First-principles data

[r²SCAN] NaVO(AsO4) (space group P21/c): formation energy per atom = -2.07 eV per atom
[r²SCAN] BaAl2O4 (barium aluminum oxide) (space group I-4): formation energy per atom = -3.27 eV per atom; vs observed: BaAl2O4 (P63): formation enthalpy -2324 kJ/mol (298 K, Kubaschewski's thermochemical tables)
[r²SCAN] Mn3O4 (manganese oxide) (space group Pbam): density ρ = 5.41 g/cm^3, energy above the lowest-energy combination of other phases = 79 meV/atom, cohesive energy = 5.01 eV per atom; vs observed: Mn3O4 (I41/amd): cohesive energy 3226.6 kJ/mol (298.15 K, atomisation enthalpy at 298 K); Mn3O4 (tetragonal, I41/amd): density 4.84 g/cm³ (298 K)
[r2SCAN+U+rVV10] MnO6SiTe (space group P312): highest magnetic moment on any atom = 4.34 μ_B, magnetization = 0.00 T, energy advantage of parallel spin alignment over the best alternative arrangement = -3 meV per magnetic atom
[GGA-PBE] Ni2BeSi (nickel beryllium silicide) (space group P2_1): formation energy per atom = -0.53 eV per atom
[r²SCAN] ordered Cs0.75Rb0.25O (space group C2): net magnetization = 0.00 μB/atom
[r2SCAN+U] FeO(OH) (space group P213): highest magnetic moment on any atom = 3.96 μ_B, magnetization = 0.00 T, energy advantage of parallel spin alignment over the best alternative arrangement = -151 meV per magnetic atom; vs observed: FeO(OH) (goethite, Pnma): ordered moment 3.8 μB (for Fe), saturation magnetisation 0.0025 T (weak moment from uncompensated spins at vacancies)
[r2SCAN+U+rVV10] H2O3V (space group C2/c) (remark: the magnetic order is undecided): highest magnetic moment on any atom = 0.74 μ_B, magnetization = 0.23 T, energy advantage of parallel spin alignment over the best alternative arrangement = 0.0 meV per magnetic atom
[HSEsol] double perovskite BiCl6Cs2Na: theoretical minimum direct band gap = 4.79 eV, density ρ = 3.73 g/cm^3, energy above the lowest-energy combination of other phases = -5 meV/atom
[r2SCAN+rVV10] K2HgBr4 (potassium mercury bromide) (space group Fd-3m): theoretical band gap = 2.65 eV
[r²SCAN] CoMnO5P (space group C2/c): net magnetization = 0.00 μB/atom
[r²SCAN] As2O5 (space group C2/c): formation energy per atom = -1.13 eV per atom; vs observed: As2O5 (amorphous): formation enthalpy -925 kJ/mol (298.15 K)